{"formula": "aphthitalite (K₃NaS₂O₈)", "xc": "PBEsol", "bulk elastic modulus [GPa]": 34}
{"formula": "PbCdSSe", "sg": "R3m", "xc": "vdW-DF-C09", "bulk elastic modulus [GPa]": 64}
{"formula": "2H-SiGe", "xc": "LDA", "bulk elastic modulus [GPa]": 82}
{"formula": "SrBaZr2O6", "sg": "Amm2", "xc": "rigid-ion Morse (force field)", "remark": "doubtful", "bulk elastic modulus [GPa]": 181}
{"formula": "TiTaRuCo", "sg": "Pmmm", "xc": "PBEsol", "bulk elastic modulus [GPa]": 227}
{"formula": "B₆PSb₅", "sg": "P3m1", "xc": "LDA", "bulk elastic modulus [GPa]": 117}
{"formula": "Mg₂GaVP₄", "sg": "I-4", "xc": "PBEsol", "bulk elastic modulus [GPa]": 68}
{"formula": "Cu", "sg": "Fm-3m", "xc": "PBEsol", "bulk elastic modulus [GPa]": 168, "observed": "bulk modulus 138 GPa (293 K)"}
{"formula": "TaNbMoP₃", "sg": "P3m1", "xc": "PET-OMat-S (machine-learned potential)", "bulk elastic modulus [GPa]": 195}
{"formula": "AlB2-type HfB2", "sg": "P6/mmm", "xc": "PET-MAD-S 1.6 (machine-learned potential)", "bulk elastic modulus [GPa]": 190, "observed": "bulk modulus 222 GPa"}
{"formula": "Ni₃CuAl₂", "sg": "P-6m2", "xc": "MACE-MPA-0 (machine-learned potential)", "bulk elastic modulus [GPa]": 158}
{"formula": "GaAlSb2", "sg": "P3m1", "xc": "PBEsol", "bulk elastic modulus [GPa]": 53}
{"formula": "CdZnF4", "sg": "Cmmm", "xc": "PBEsol", "bulk elastic modulus [GPa]": 100}
{"formula": "Zn₅S₄Se", "sg": "Cm", "xc": "MACE-MPA-0 (machine-learned potential)", "bulk elastic modulus [GPa]": 68}
{"formula": "molybdenum mononitride (MoN)", "sg": "P6₃/mmc", "case": "on the lattice of NbN", "xc": "PBE", "bulk elastic modulus [GPa]": 260, "observed": "unstrained MoN (hexagonal delta, P63mc): bulk modulus 335 GPa (powder, synchrotron XRD in diamond-anvil cell)"}
{"formula": "TaNbVN₃", "sg": "P-6", "xc": "PET-MAD-S 1.6 (machine-learned potential)", "bulk elastic modulus [GPa]": 263}